First-principles data

PBEsol+DMFT run on NiBiSe [P213], (001) surface, 6.1 Å film finished: long-time d-shell moment in the paramagnet (maximum over sites) = 0.031 μB, largest equal-time local magnetic moment of any d shell = 0.997 μB
r2SCAN+rVV10 run on ZnCd4SeTe4 [Cm, #8], neutral vacancy on the cadmium sublattice (V_Cd) (site 3 of 4), supercell size: 30 atoms (remark: doubtful: the moment doesn't fit the electron count, so bands are partly filled on this k-mesh) finished: calculated maximum bandgap in the neighbourhood of the Fermi energy = 1.136 eV, calculated gap between the highest occupied and lowest unoccupied levels = 0.000 eV
r2SCAN+rVV10 run on La3CSb [P63/mmc, #194] finished: DOS within ~0.4 eV of E_F = 0.780 states/eV per atom
HSE03 run on iridium germanide (IrGe) [Pnma, #62] finished: calculated E_g = 0.0 eV [measured: band gap = 0 eV (a metal, no gap)]
DFT-PBEsol run on GeC [P3m1, #156], boron-on-germanium substitution (B_Ge) (site 5 of 5), 1 out of 15 finished: substitution energy E_sub = 1.0 eV
DFT-r2SCAN run on PbMgSSe [P-6m2, #187] finished: ΔH_f = -1.0 eV per atom
DFT-HSE06 run on AuCu3 intermetallic [I4/mmm, #139], neutral vacancy on the copper sublattice (V_Cu) (site 1 of 2), 32-atom simulation cell, Cu-rich chemical potentials (remark: doubtful: it includes the strain energy of another functional's geometry) finished: ΔE_f = 0.9 eV
DFT (LDA) run on magnesium vanadium oxide (Mg2VO4) [Fd-3m, #227], chlorine-on-oxygen substitution (Cl_O), 6.25% Cl substitution finished: DOS within ~0.4 eV of E_F = 0.380 states/eV per atom, spin polarization near E_F = 97.82 %, total spin magnetic moment of the cell = 5 μB, largest local spin magnetic moment μ_spin = 1.628 μB
DFT-PBEsol run on InSbSe3, free-standing 2D crystal (remark: doubtful) finished: electron affinity χ = 4.6 eV
DFT-HSE06 run on GaInNAs [Cm, #8], phosphorus-on-nitrogen substitution (P_N) (next to 1 Ga and 3 In), 1 out of 8 (remark: doubtful: it includes the strain energy of another functional's geometry) finished: substitution energy E_sub = -0.7 eV
DFT-r2SCAN run on TiAl3 intermetallic [R-3m, #166] finished: DOS within ~0.4 eV of E_F = 0.499 states/eV per atom
DFT-HSE06 run on Al4GaN2As3 [R3m, #160] finished: DOS within ~0.2 eV of E_F = 0.039 states/eV per atom
r2SCAN+SOC run on HfPtPdCu intermetallic [I-4m2, #119], (100)-oriented surface, slab thickness = 9.9 Å finished: work function Φ = 4.4 eV
rev-vdW-DF2 run on hafnium zirconium selenide (HfZr3Se8) [R-3m, #166], free-standing 2D crystal, 2-layer finished: electron affinity χ = 5.4 eV
DFT-r2SCAN run on Sn5SSe4 (100) [C2/m, #12], slab thickness = 12.1 Å finished: electron affinity χ = 4.0 eV
DFT-r2SCAN run on Ti3Ir [Immm], neutral Ti vacancy (site 1 of 2), 36-atom cell finished: DOS within ~0.4 eV of E_F = 0.999 states/eV per atom
optPBE-vdW run on Bi4Sb2Se3Te6 [P3m1, #156], neutral antimony antisite on the bismuth site (Sb_Bi) (site 2 of 4), supercell size: 45 atoms finished: calculated maximum bandgap in the neighbourhood of the Fermi energy = 0.303 eV, calculated gap between the highest occupied and lowest unoccupied levels = 0.303 eV
SOGGA run on BaIr2Sn2 intermetallic, (010) thin film, ~12 Å thick, indexed on the ordered crystal's axes, outermost Sn replaced by Pb finished: work function Φ = 3.7 eV
BEEF-vdW run on Co2Cu2Al [I4/mmm], (001) surface, 7.1 Å film finished: DOS within ~0.2 eV of E_F = 1.174 states/eV per atom, spin polarization near E_F = -73.15 %, largest local spin magnetic moment μ_spin = 0.792 μB
r2SCAN+rVV10 run on Co2P2O7 [C2/m], (110) surface, 10.0 Å film (remark: doubtful: it includes the strain energy of another functional's geometry) finished: surface energy σ = 0.7 J/m²
DFT-r2SCAN run on AlGaS2Se [Cm, #8], lead-on-aluminum substitution (Pb_Al), 1 out of 6 finished: cell length a = 12.60 Å, unit-cell parameter b = 3.798 Å, c = 5.543 Å, average distance from the impurity site to the 4 nearest atoms = 2.707 Å, relative change in volume per atom = 3.693 %
DFT-r2SCAN run on Ru4Cs2As3P [Amm2, #38] finished: density = 6.352 g/cm3, mean distance to the closest neighbouring atom = 2.601 Å, cell length a = 5.802 Å, unit-cell parameter b = 5.801 Å, c = 14.38 Å, average distance d_avg from As to the 4 nearest atoms = 2.416 Å
DFT-PBEsol run on strontium copper manganese germanide (SrCuMnGe2) [I-4m2, #119], (100)-oriented surface, slab thickness = 8.4 Å finished: work function Φ = 3.8 eV
PET-MAD-S 1.6 (machine-learned potential) run on Hf2Pt2GaBi [I-42d], (110) surface, 6.7 Å film finished: surface energy σ = 1.7 J/m²